DFT results

1. tetragonal Ni2LaB2C [#139]: DFT (r2SCAN) average volume per atom 11.6 Å³ per atom
2. hexagonal CdTe [#194]: LAK average volume per atom 30.6 Å³ per atom [experiment: CdTe (F-43m): volume = 34.01 Å³/atom (diffraction)]
3. zinc-blende BeS, at 9 GPa: r²SCAN+D3(BJ) average volume per atom 13.2 Å³ per atom
4. wurtzite InN, +3.6% biaxial strain in the (0001) plane: GFN1-xTB (tight binding) average volume per atom 18.2 Å³ per atom [experiment: unstrained InN (P63mc): volume = 15.39 Å³/atom (diffraction)]
5. CsCl-type AlRu: DFT (r2SCAN) average volume per atom 13.3 Å³ per atom [experiment: volume = 13.39 Å³/atom (diffraction)]
6. rock-salt KBr [#225]: DFT-PBEsol average volume per atom 34.8 Å³ per atom [experiment: volume = 35.69 Å³/atom (diffraction)]
7. zinc-blende ZnS [F-43m], -1.5% biaxial strain in the (001) plane: PET-OMat-S (machine-learned potential) average volume per atom 19.9 Å³ per atom [experiment: unstrained ZnS (F-43m): volume = 19.84 Å³/atom (diffraction)]
8. hexagonal PdS [#194]: DFT-PBEsol average volume per atom 15.7 Å³ per atom [experiment: PdS (P42/m): volume = 17.07 Å³/atom (diffraction)]
9. rhombohedral AlGaN2 [#160], +0.8% biaxial strain in the (0001) plane: rev-vdW-DF2 average volume per atom 11.2 Å³ per atom
10. defect chalcopyrite Al2HgSe4: PET-OMAD-S (machine-learned potential) average volume per atom 25.3 Å³ per atom [experiment: volume = 24.99 Å³/atom (diffraction)]
11. rhombohedral ZnMgSe2 [#160]: DFT (LDA) average volume per atom 24.0 Å³ per atom
12. tetragonal Al2PSb [#115], +0.75% uniaxial strain along [001]: DFT-PBEsol average volume per atom 24.5 Å³ per atom
13. rhombohedral ScGaN2 [#160]: PET-OMAD-S (machine-learned potential) average volume per atom 12.8 Å³ per atom
14. hexagonal La2O3 [P-3m1]: DFT-PBEsol average volume per atom 16.0 Å³ per atom [experiment: La2O3 (Ia-3): volume = 18.62 Å³/atom (diffraction)]
15. cubic Li [#229]: CHGNet 0.3.0 (machine-learned potential) average volume per atom 19.8 Å³ per atom [experiment: volume = 21.61 Å³/atom (293 K, diffraction)]
16. tetragonal RbN3 [#123]: r²SCAN+D3(BJ) average volume per atom 19.0 Å³ per atom
17. B2 OsTi: PET-OMat-S (machine-learned potential) average volume per atom 14.8 Å³ per atom [experiment: volume = 14.61 Å³/atom (diffraction)]
18. GaBPSb [P3m1], +2% biaxial strain in the (0001) plane: DFT-PBEsol average volume per atom 19.7 Å³ per atom
19. cubic AgLi2Ge [#216]: DFT-PBEsol average volume per atom 14.8 Å³ per atom [experiment: AgLi2Ge (R-3m): volume = 15.20 Å³/atom (150 K, diffraction)]
20. tetragonal In2BP2As [#119]: vdW-DF-C09 average volume per atom 21.3 Å³ per atom
21. alpha-quartz SiO2 [P3121]: DFT-PBEsol average volume per atom 12.9 Å³ per atom [experiment: volume = 12.54 Å³/atom (diffraction)]
22. zinc-blende BeSe [#216]: DFT-PBEsol average volume per atom 16.9 Å³ per atom
23. B2 AlRh: DFT (r2SCAN) average volume per atom 13.2 Å³ per atom
24. tetragonal VHfGe2 [#123]: SevenNet-0 (machine-learned potential) (remark: not the ground state) average volume per atom 18.3 Å³ per atom
25. ScInAlN3 [P3m1]: DFT-PBE average volume per atom 11.1 Å³ per atom
26. chalcopyrite GaCuSe2: PBEsol+D3 average volume per atom 21.3 Å³ per atom [experiment: volume = 21.76 Å³/atom (293 K, diffraction)]
27. CuAu I: DFT-PBE average volume per atom 15.0 Å³ per atom [experiment: volume = 14.39 Å³/atom (diffraction)]
28. AgCuAl3 [P3m1]: SevenNet-l3i5 (machine-learned potential) average volume per atom 16.7 Å³ per atom
29. cubic diamond (C), at 8 GPa: DFT-PBE average volume per atom 5.6 Å³ per atom [experiment: C (Fd-3m) at ambient pressure: volume = 5.67 Å³/atom (323 K, diffraction)]
30. cubic AgI [#216]: GFN1-xTB (tight binding) average volume per atom 36.0 Å³ per atom [experiment: volume = 34.31 Å³/atom (diffraction)]
31. trigonal AlSrGeH [#156], +1% biaxial strain in the (0001) plane: SevenNet-0 (machine-learned potential) average volume per atom 20.1 Å³ per atom
32. body-centered cubic Ti: DFT (r2SCAN) average volume per atom 17.2 Å³ per atom [experiment: volume = 17.68 Å³/atom (298 K, diffraction)]